Simulation summary

Within RPBE, Ba2ZrSnO6 [Fm-3m] (-0.75% axial strain in the [111] direction) is found to have an electron effective mass m* of 0.45 m0. beta-gallium(III) oxide was studied in PET-MAD-S 1.6 (machine-learned potential), where its V/N equals 10.5 A^3/atom. As measured, Ga2O3 (C2/m) has a volume of 10.44 Å³/atom (273 K, diffraction). LiAg7 [Fm-3m] was studied in PET-OMAD-S (machine-learned potential), where its bulk modulus equals 101 GPa. VHf2S3Se3 [P3m1] was studied in PBE+D3(BJ), where its calculated bandgap energy equals 0.00 eV. PbBi2SnO6 [R32] (under 5 GPa pressure) was studied in DFT-PBEsol, where its V/N equals 15.6 A^3/atom. Within r²SCAN+rVV10, α-mercurous molybdate [C2/c] (+0.8% axial strain in the [001] direction) is found to have a lattice parameter a of 8.706 Å, a b of 11.54 Å, a c of 4.935 Å, a density ρ of 8.257 g/cc, a mean distance to the closest neighbouring atom of 1.913 Å and a minimum first-shell distance around O of 1.748 Å. Pb2ScVO6 [Amm2] was studied in RPBE, where its V/N equals 14.8 A^3/atom. GaAlO3 [Cm] (-0.75% (100) biaxial strain) was studied in PBE0@PBE, where its calculated lowest direct bandgap equals 5.904 eV. Experimentally, GaAlO3 (alloy, R-3c) has a band gap of 6.45 eV (film, XPS energy-loss onset).